First-principles data

1. HZO [Cmmm], under uniaxial strain of +2% in the [100] direction: GGA-PBEsol lowest optical phonon at the zone centre (negative if imaginary) 109.2 cm⁻¹, mean electronic relative permittivity 4.922, long-wavelength refractive index (mean over directions) 2.219
2. hexagonal-diamond germanium [P6₃/mmc], (0001) in-plane biaxial strain of +1.2%: DFT-LDA lowest optical phonon at the zone centre (negative if imaginary) 53.91 cm⁻¹
3. Li4BaN2 [I41/amd], +0.5% biaxial strain in the (110) plane: PET-OMat-S (machine-learned potential) volume 15.3 Å³ per atom
4. HfZr3O8 [P-4m2], +0.8% biaxial strain in the (001) plane: rev-vdW-DF2 (remark: doubtful) hole mass (harmonic mean over directions) 1.545 m_e
5. TiZrSe₄ [Pmmn]: HSEsol (remark: doubtful: the step to a band edge, which was taken from another method's bands, may not hold here) calculated band gap 0.78 eV
6. Mg₇S₄Se₃ [R3m]: GGA-PBEsol density 2.643 g/cm³, mean distance to the nearest neighbour 2.476 Å, lattice constant a 4.091 Å, lattice constant c 69.60 Å, mean distance from the Mg site to its 4 nearest neighbours 2.500 Å
7. black arsenic: SCAN density of states within about 0.4 eV of the Fermi level 0.080 states/eV per atom
8. ZrSiC₂ [P6₃mc]: GGA-PBEsol mean electron mass 0.21 electron masses
9. MoSSe [P6̄m2]: HSE06@PBE calculated smallest direct gap 1.351 eV
10. alpha-titanium [P6₃/mmc]: revTPSS volume 16.8 Å³ per atom [expt.: volume 17.64 Å³/atom (diffraction)]
11. Sn3C2Si [P3m1]: MACE-MPA-0 (machine-learned potential) volume 19.0 Å³ per atom
12. ZrHf₃S₅Se₃ [Cm], (100) biaxial strain, ε∥ = +1%, ε⊥ = 0: r2SCAN+D3(BJ) hole mass (harmonic mean over directions) 0.316 m_e, energy relative to the unstrained cell 2.352 meV/atom, mean in-plane stress, positive in tension 1.575 GPa
13. Zr₂HfSr₃O₉ [P4/mmm], under uniaxial strain of +1% in the [001] direction: GGA-PBEsol volume 14.1 Å³ per atom
14. K2VF7 [Pmmn]: PBE+U lattice constant a 5.728 Å, lattice constant b 5.770 Å, lattice constant c 9.975 Å
15. PdCo₂Fe [C2/m]: GGA-PBEsol volume 12.0 Å³ per atom
16. Rb₂Cs₂Cl₃Br [P4mm], (100) in-plane biaxial strain of +1.6%: GGA-PBEsol calculated band gap 4.30 eV
17. Zn₂MgO₃ [C2]: WC (remark: doubtful: it includes the strain energy of another functional's geometry) energy of formation -1.85 eV per atom
18. W₂SSe₃ [C2/m], (100) in-plane biaxial strain of +3%: HSE06@PBE calculated smallest direct gap 1.734 eV
19. Mo₃NbS₈ [P6̄m2], (0001) in-plane biaxial strain of +1.5%: GFN1-xTB (tight binding) (remark: doubtful: it relaxed to a cell whose proportions differ from the given one's by over 8%) volume 17.8 Å³ per atom
20. antimony triselenide [Pnma]: PBE0@PBE (remark: doubtful: the k-points may have missed a band edge, or a crossing of bands) calculated band gap 1.87 eV [expt.: band gap 1.2 eV (orthorhombic, 0 K, approximate)]
21. MoTaS₂Te₂ [P6̄m2]: DFT-LDA density of states within about 0.2 eV of the Fermi level 0.569 states/eV per atom
22. Sn₃Ge₂ [P4/mbm], under uniaxial strain of -0.5% in the [110] direction: GGA-PBE volume 24.5 Å³ per atom
23. Ba₂OI₂ [Cmmm], under uniaxial strain of -2% in the [010] direction: GGA-PBE volume 35.8 Å³ per atom
24. BiSbSeTe₂ [R3m]: r2SCAN+D3(BJ) (remark: doubtful: it includes the strain energy of another functional's geometry) energy of formation -0.26 eV per atom
25. Al₂ScInO₆ [P2₁/c], (001) in-plane biaxial strain of -0.5%: PET-MAD-S 1.6 (machine-learned potential) energy relative to the unstrained cell 0.482 meV/atom, mean in-plane stress, positive in tension -1.465 GPa
26. In₂Al₇Ni₆ [R3], under uniaxial strain of -2.4% in the [11̄00] direction: RPBE density of states within about 0.4 eV of the Fermi level 0.296 states/eV per atom
27. InGa2N3 [Cm], +2% biaxial strain in the (100) plane: GGA-PBE volume 13.4 Å³ per atom
28. magnesium gallate [R3m]: r2SCAN+D4 (remark: doubtful: it includes the strain energy of another functional's geometry) energy relative to the Fd-3m structure 14.97 meV/atom
29. Al₂Hg₃S₆ [R3]: HSE06@PBE calculated smallest direct gap 2.038 eV
30. AuIn [Fm-3m]: GGA-PBE density of states within about 0.2 eV of the Fermi level 0.350 states/eV per atom, shear modulus (Hill average) 9.21 GPa, Young's modulus (Hill average) 26.31 GPa, energy relative to the P4/mmm structure -56.50 meV/atom, Poisson's ratio (Hill average) 0.428
31. CuPt-ordered GaAlAs2 [R3m]: HSE06@PBE calculated band gap 1.38 eV
32. Co₂YSi₂ [I4/mmm]: BLYP (remark: doubtful: it includes the strain energy of another functional's geometry) energy of formation -0.65 eV per atom